Cu2NiO3 (space group Pmmn) by HSEsol (remark: not the ground state) => largest spin moment on one atom 1.729 μB
indium tin chromium fluoride (InSnCrF6) (space group P3, #143), free-standing 2D crystal, 1 layer thick by HSEsol => largest spin moment on one atom 2.873 μB
As2Ba2Mn2O (space group C2/m, #12) by MS0 => largest spin moment on one atom 4.101 μB
sodium cadmium vanadium oxide (NaCdVO4) (space group Cmcm, #63), Cl_O (2-fold site), 1 out of 16 by r²SCAN (remark: doubtful: differences from other cells or methods may come from unequal k-meshes, smearings or other settings) => largest spin moment on one atom 0.712 μB
silver manganese bromide (AgMnBr3) (space group C2/m, #12), (010) surface, d_slab = 12.2 Å by HISS (remark: doubtful: the result may have an error that comes from the set-up or the analysis) => largest spin moment on one atom 4.702 μB
manganese tungsten oxide (MnWO4) (space group Cmcm, #63) by mTASK (remark: not the ground state) => largest spin moment on one atom 4.687 μB [experiment: MnWO4 (P2/c): ordered moment 4.6 μB (for Mn, at a low temperature, by neutron powder diffraction, on a polycrystal)]
iridium fluoride (IrF4) (space group Fdd2, #43), (100) surface, d_slab = 9.4 Å by GGA-PBEsol (remark: doubtful) => largest spin moment on one atom 1.322 μB, density of states within about 0.2 eV of the Fermi level 0.760 states/eV per atom, spin polarisation near the Fermi level -18.15 %
strontium vanadium zinc fluoride (SrVZnF6) (space group P312, #149) by GGA-PBEsol => largest spin moment on one atom 2.353 μB
melilite-type CoK2O7V2 by PBEsol+U => largest spin moment on one atom 2.731 μB
CrAl intermetallic (space group Pnma, #62), (010) surface, d_slab = 8.3 Å by GGA-PBEsol (remark: doubtful) => largest spin moment on one atom 2.057 μB
rutile GeO2, Ta_Ge, 1 out of 8 by r²SCAN (remark: doubtful: differences from other cells or methods may come from unequal k-meshes, smearings or other settings) => largest spin moment on one atom 0.419 μB
BaCrP2O7 (space group P-1), Ga substituting for Cr, 1 in 4 by r²SCAN => largest spin moment on one atom 3.318 μB
triclinic CuO4W by HISS (remark: not the ground state) => largest spin moment on one atom 0.811 μB [experiment: ordered moment 0.67 μB (for Cu)]
mercury zinc iron selenide (Hg6Zn11FeSe18) (space group P31m, #157) by MS-PBEl => largest spin moment on one atom 3.421 μB
3R-CuO2Y, Nb_Cu, 25% Nb-doped by r²SCAN (remark: doubtful: the cells may differ in a second way, such as a distortion that only some of them made, so their differences needn't come from the stated change) => largest spin moment on one atom 0.858 μB
O2Pr2Te (space group I4/mmm, #139) by r²SCAN => largest spin moment on one atom 1.830 μB
LiHoSe2 (space group R-3m) by HISS => largest spin moment on one atom 4.005 μB
alpha-TeO2 (space group P41212), Mo substituting for Te, 25% Mo by HSE (remark: doubtful: differences from other cells or methods may come from unequal k-meshes, smearings or other settings) => largest spin moment on one atom 1.209 μB
EuCl2 (space group Pnma), (010) surface, 6.6 Å film by r²SCAN => largest spin moment on one atom 6.924 μB
rubidium gadolinium telluride (RbGdTe4) (space group P4/nbm, #125), (100) surface, d_slab = 10.1 Å by HSEsol => largest spin moment on one atom 7.105 μB
Br2Cl4K2Mo (space group C2/m, #12) by HSE => largest spin moment on one atom 1.516 μB
Mn2Ta2O7 (space group C2/m), (110) surface, 10.5 Å film by r2SCAN+rVV10 (remark: not the ground state) => largest spin moment on one atom 4.318 μB
Cs4RhO4 (space group I4/m), (100) surface, 12.9 Å film by HSE (remark: not the ground state) => largest spin moment on one atom 1.545 μB
CNaNpO5 (space group Pmn2_1, #31) by HISS => largest spin moment on one atom 1.570 μB
potassium manganese iodide (K2MnI5) (space group I4mm, #107) by r2SCAN+rVV10 => largest spin moment on one atom 4.084 μB
A-site-ordered perovskite CaCu3Mn4O12 by mBEEF => largest spin moment on one atom 2.857 μB
cesium silver vanadium sulfide (Cs2AgVS4) (space group Fddd, #70), Sn_V, 25% Sn-doped by DFT-LDA => largest spin moment on one atom 0.108 μB
copper molybdenum oxide (CuMoO4) (space group Cmcm, #63) by HSE => largest spin moment on one atom 0.786 μB
CoF12Sb2 (space group P-1, #2), free-standing 2D crystal, 1 layer thick by GAM => largest spin moment on one atom 2.730 μB
tin nickel fluoride (Sn2NiF6) (space group P-3, #147), (10-10) surface, d_slab = 15.2 Å by PBEsol+U => largest spin moment on one atom 1.800 μB
α-BiFeO3 by revTPSS => largest spin moment on one atom 3.764 μB [experiment: ordered moment 3.7 μB (perovskite, for Fe, neutron diffraction)]
gold cobalt fluoride (AuCoF6) (space group P-1, #2), free-standing 2D crystal, 2-layer slab by HSE12 => largest spin moment on one atom 3.278 μB